Calculated properties

HfNF in P21/c, monoclinic
functional: DFT-HSE06
magnetic moment per atom: 0.00 μB per atom

PtSe in R-3, rhombohedral
functional: DFT-r2SCAN
formation energy: -0.12 eV per atom

CsTlTi2O5 in Cm, monoclinic
functional: DFT-r2SCAN
energy above the lowest-energy combination of other phases: 28 meV atom⁻¹

RbKAu2 in R-3m, rhombohedral
functional: DFT-r2SCAN
calculated density: 5.47 g/cm3
E_coh: 2.35 eV per atom

W2Mn2Al11 in P-1, triclinic
functional: DFT-r2SCAN
theoretical band gap: 0.00 eV

Ga3AsTe2Br2 in P3m1
functional: r2SCAN+rVV10
remark: or more
electron effective mass in the heaviest direction: 50 mₑ
maximum eigenvalue of the hole effective-mass tensor: 50 mₑ

Tl2CaF4 in Pbca, orthorhombic
functional: r2SCAN+rVV10
formation energy: -2.85 eV per atom

fluorite-type PtAl2 in Fm-3m, cubic
functional: DFT-r2SCAN
mean atomic volume: 17.1 Å^3/atom
observed: volume = 17.20 Å³/atom (diffraction)

HfTa3N6 in C2/m, monoclinic
functional: DFT-PBE
calculated density: 10.63 g/cm3
energy above the lowest-energy combination of other phases: 142 meV atom⁻¹
E_coh: 7.28 eV per atom
DOS at EF: 0.18 per eV per atom

LaRuN2 in P4/mmm, tetragonal
functional: DFT-PBEsol
ρ(300 K) for 8 nm × 8 nm wire: 15.6 micro-ohm cm

RbRh2As2 in I4/mmm
functional: r2SCAN+rVV10
formation energy: -0.69 eV per atom

LaCd3N3 in P63/m, hexagonal
functional: DFT-HSE06
theoretical direct band gap: 0.52 eV
calculated density: 6.68 g/cm3
energy above the lowest-energy combination of other phases: 376 meV atom⁻¹